Calculated properties

Formula & Symmetry & System & Functional & Remark & Result & experiment \\
\hline
trigonal TaSiC2 & P3m1, #156 & - & rev-vdW-DF2 & - & formation energy -0.07 eV per atom & - \\
Nb2WTiO8 & Pm & - & DFT (PBEsol) & - & formation energy -2.59 eV per atom & - \\
indium gallium aluminum selenide (In2GaAlSe6) & - & sheet, under an in-plane biaxial strain of +6% & DFT (PBEsol) & - & mean distance to the nearest neighbour 2.488 Å; height between the outermost atoms 3.126 Å; shortest distance from Se to its first shell of neighbours 2.337 Å; longest distance from Se to its first shell of neighbours 2.742 Å & - \\
orthorhombic molybdenum hemicarbide & - & +3% isotropic strain within the (001) plane & DFT (PBE) & - & lattice constant a 4.881 Å; lattice constant b 6.243 Å; lattice constant c 5.098 Å; density 8.718 g/cm³; mean distance to the nearest neighbour 2.090 Å; shortest distance from Mo to its first shell of neighbours 2.090 Å & Mo2C (orthorhombic beta phase, Pbcn): a = 4.733, b = 6.029, c = 5.205 Å (300 K, Pbcn setting, powder XRD, on the paper's own axes); unstrained Mo2C (α, orthorhombic, Pbcn): density 9.06 g/cm³ (X-ray density) \\
tetragonal Sr-Be-Ti-Pb compound SrBeTiPb2 & P4/nmm, #129 & -0.75% isotropic strain within the (001) plane & DFT (PBE) & doubtful & density of states within about 0.2 eV of the Fermi level 0.632 states/eV per atom; largest spin moment on one atom 1.040 μB; mean in-plane stress, positive in tension -0.843 GPa & - \\
orthorhombic calcium holmium manganese oxide (CaHoMn2O6) & Pmn21, #31 & - & PBE+U & - & volume 11.2 Å³ per atom & - \\
rhombohedral ordered Si0.5Sn0.5 & R-3m, #166 & - & PET-OMAD-S (machine-learned potential) & without LO-TO splitting & highest zone-center phonon frequency 433 cm⁻¹ & - \\
HfTi2N3 & P-3m1 & - & DFT (PBE) & - & volume 10.3 Å³ per atom & - \\
w-boron nitride & P63mc, #186 & +1.5% isotropic strain within the (10-10) plane & PW91 & - & mean electronic relative permittivity 4.622; long-wavelength refractive index (mean over directions) 2.150 & unstrained BN (cubic): electronic permittivity 4.5 (polycrystal, 298 K, hot-pressed compact of crystallites, infrared reflectivity oscillator analysis); unstrained BN (cubic, F-43m): refractive index 2.11 (at 500 nm, 298 K) \\
orthorhombic InAl2PAs2 & Imm2, #44 & +2.4% isotropic strain within the (010) plane & DFT (PBE) & - & lattice constant a 4.207 Å; lattice constant b 12.11 Å; lattice constant c 5.944 Å; density 3.836 g/cm³; mean distance to the nearest neighbour 2.463 Å; shortest distance from P to its first shell of neighbours 2.391 Å & - \\
ZrTaNb4N6 & P3m1 & at 20 GPa & DFT (PBE) & - & volume 10.4 Å³ per atom & - \\
trigonal ordered Sn0.75Si0.25O2 & P3m1, #156 & - & HSE06@PBE & - & theoretical band gap 3.57 eV & - \\